| compound | symmetry | measured | method | remark | energy of formation [eV/atom] |
|---|---|---|---|---|---|
| HfTiO₄ | No. 113 | HfTiO4 (orthorhombic alpha-PbO2 type, disordered, Pbcn): formation enthalpy -2034 kJ/mol (powder, 298 K, oxide-melt solution calorimetry with tabulated oxide enthalpies) | DFT-PBEsol | - | -3.29 |
| RhNiCuGa | No. 216 | - | DFT-r2SCAN | - | -0.34 |
| Mg₃ZnO₄ | No. 123 | - | DFT-r2SCAN | - | -2.67 |
| SbGaF6 | R-3 | - | PET-MAD-S 1.6+D3(BJ) (machine-learned potential) | - | -2.63 |
| NaVOCl4 | C2 | - | r2SCAN+D3(BJ) | - | -1.78 |
| Ta₂NbIr | No. 40 | - | r2SCAN+D3(BJ)-ATM | - | -0.52 |
| InGa₃AsBi₃ | No. 38 | - | LAK | doubtful: it includes the strain energy of another functional's geometry | -0.12 |
| Ba3In2As2P2 | C2 | - | DFT-PBEsol | - | -0.84 |
| Ru3PtAl4 | Pmmm | - | DFT-PBEsol | - | -0.80 |
| BaAu2SiSe2Te2 | C2 | - | DFT-r2SCAN | - | -0.73 |
| Au₄ZnGe₂ | No. 123 | - | PET-OMat-S (machine-learned potential) | - | 0.01 |
| In2Al5As4Sb3 | R3m | - | r2SCAN+SOC | doubtful: it includes the strain energy of another functional's geometry | -0.39 |
| SnAs | No. 12 | - | r2SCAN+D3(BJ) | - | -0.08 |
| Ir₂SbAsSe₂ | No. 4 | - | MACE-MPA-0 (machine-learned potential) | - | -0.45 |
| Cu₂Co | No. 164 | - | DFT (LDA) | - | 0.22 |
| In₂Al₂NAs₃ | No. 115 | - | BEEF-vdW | - | -0.17 |
| Sc₅InN₆ | No. 47 | - | DFT-PBEsol | - | -1.69 |
| Mo₃P | No. 223 | - | DFT-r2SCAN | - | -0.17 |
| MoPd₆Zn | No. 123 | - | r2SCAN+rVV10 | - | -0.23 |
| GaAt₃ | No. 12 | - | vdW-DF-cx | doubtful: it includes the strain energy of another functional's geometry | -0.40 |
| ZrV₄W | No. 216 | - | PET-MAD-S 1.6 (machine-learned potential) | - | 0.04 |
| Cd₄HgZnS₆ | No. 156 | - | DFT-r2SCAN | - | -0.73 |
| Be₄ZnCd₃Se₈ | No. 1 | - | MACE-MPA-0 (machine-learned potential) | - | -0.70 |
| Rh₃Mg₂In | No. 123 | - | DFT-PBEsol | - | -0.44 |
| Na₂Rb₂SSe | No. 99 | - | r2SCAN+rVV10 | - | -1.02 |
| SrMgO2 | P3121 | - | DFT-r2SCAN | - | -2.85 |
| Cs₂AgCl | No. 160 | - | MACE-MPA-0 (machine-learned potential) | - | -0.96 |
| TiCoCuSn | No. 216 | - | DFT-HSE06 | doubtful: it includes the strain energy of another functional's geometry | -0.15 |
| LiYPtSi | No. 216 | - | DFT-r2SCAN | - | -0.88 |
| La2AgSn3 | Cm | - | DFT-PBEsol | - | -0.67 |
| InGa5AlSb7 | R3m | - | DFT-r2SCAN | - | -0.23 |
| Mg2Sn3O8 | C2/m | - | PBEsol+D3(BJ) | doubtful: it includes the strain energy of another functional's geometry | -2.13 |